formula & symmetry & case & method & calculated band gap E$_g$ [eV] & lab value \\
\hline
TiW4 & C2/m & (100) surface, 19.2 Å film & PBEsol & 0.0 & - \\
tetragonal rutile SnO$_2$ & - & (001) face, 8.0 Å thick film & HSE06@PBE & 2.2 & bulk SnO2 (P42/mnm): band gap = 3.5 eV (approximate) \\
theta-Al$_2$O$_3$ & C2/m & (100) face, 5.8 Å thick film & PBE+D4 & 4.2 & bulk Al2O3 (θ, C2/m): band gap = 7.4 eV \\
BaSrZrTiO6 & Pmm2 & - & B3LYP & 4.2 & - \\
PdTa$_2$S$_3$Se$_3$ & - & two-dimensional structure & PBEsol & 0.0 & - \\
MoSeTe & P3m1 & - & HSE06@PBE & 0.6 & - \\
Na$_2$S & Fm-3m & (110) face, 6.8 Å thick film & HSE06@PBE & 3.1 & - \\
rock-salt LuBi & Fm-3m & - & vdW-DF-cx & 0.0 & band gap = 0 eV (metallic, no gap) \\
Cs$_2$Au$_2$Br$_3$Cl$_3$ & Fmm2 & - & LDA & 0.9 & - \\
Li2SnN2 & P-3m1 & (10-11) surface, 10.1 Å film & PBE0@PBE & 2.7 & - \\
InGaS$_2$ & R3m & two-dimensional structure, thickness 1 layer & PBE0@PBE & 3.5 & - \\
Ga$_2$Al$_2$SbP$_3$ & P3m1 & - & LDA & 0.0 & - \\
PdTe$_2$ & Pa-3 & (001) face, 10.2 Å thick film & r2SCAN & 0.0 & bulk PdTe2 (C6, P-3m1): band gap = 0 eV (a metal, no gap) \\
zinc-blende GaP & - & - & PBEsol+D3(BJ) & 1.6 & band gap = 2.24 eV (sphalerite, 298 K) \\
ZnCd3Te4 & P-43m & - & rSCAN & 1.4 & - \\
β-Ge3N4 & P63/m & (0001) surface, 6.2 Å film & PBE+D3(BJ) & 1.2 & - \\